Calculated properties

AuPt$_{2}$ (#164) was studied in PET-OMAD-S (machine-learned potential), where its volume equals 16 Å³/atom. Within MACE-MPA-0 (machine-learned potential), NiRh$_{2}$MgC (#123) (-2.4% (110) biaxial strain) (remark: without LO-TO splitting) is found to have a top optical phonon of 508 cm-1. In$_{3}$Sc (#139) was studied in MACE-MPA-0 (machine-learned potential), where its volume equals 23 Å³/atom. Experiment gives In3Sc (Pm-3m) a volume of 22.18 Å³/atom (diffraction). Within MACE-MPA-0 (machine-learned potential), Ag3SbO4 (P-43n) is found to have a shear modulus (Hill average) of 8.38 GPa, a Young's modulus (Hill average) of 24.21 GPa, an elastic constant C11 of 93.82 GPa, an elastic constant C12 of 61.60 GPa, an elastic constant C44 of 5.24 GPa and a highest zone-centre vibration of the computed cell of 599.9 cm⁻¹. Within DFT (PBEsol), BiK$_{2}$CsF$_{6}$ (#146) is found to have a static permittivity of 7. Within r2SCAN meta-GGA, ReNi2 (Cmcm) is found to have a volume of 12 Å³/atom. Within DFT (PBEsol), Re$_{9}$CN$_{2}$ (#189) is found to have a longitudinal speed of sound in a polycrystal of 6.143 km/s, a transverse speed of sound in a polycrystal of 3.499 km/s and an elastic Debye temperature of 503.9 K. Within r2SCAN meta-GGA, Al$_{3}$GaBP$_{5}$ (#160) (in the GaAl$_{3}$BAs$_{5}$ lattice) is found to have a mean distance to the nearest neighbour of 2.324 Å and a mean distance from the P site to its first shell of neighbours of 2.390 Å. MgGe4O9 (C2) was studied in HSE06 hybrid DFT, where its calculated band gap equals 4.7 eV. BSF (#38) was studied in r²SCAN+D3(BJ) (remark: without LO-TO splitting), where its top optical phonon equals 1358 cm-1. V$_{3}$TaSi$_{2}$C$_{2}$ (#156) was studied in HISS, where its volume equals 11 Å³/atom. AlCuTa$_{2}$ (#139) was studied in DFT-LDA (remark: without LO-TO splitting), where its top optical phonon equals 374 cm-1. GaCo$_{2}$LiO$_{4}$ (#121) was studied in MACE-MPA-0 (machine-learned potential) (remark: not the ground state), where its volume equals 12 Å³/atom. Within SOGGA11, ZnHOF (#160) (starting from the monoclinic Cm structure) is found to have a lowest optical phonon at the zone centre (negative if imaginary) of 149.0 cm⁻¹, a mean electronic relative permittivity of 2.371, a long-wavelength refractive index (mean over directions) of 1.540 and a birefringence (extraordinary less ordinary index) of -0.113. Within DFT-LDA, Ta3NbMo2 (P4/mmm) is found to have a calculated band gap of 0.0 eV. Zr$_{2}$C (#12) was studied in r²SCAN+rVV10, where its volume equals 17 Å³/atom.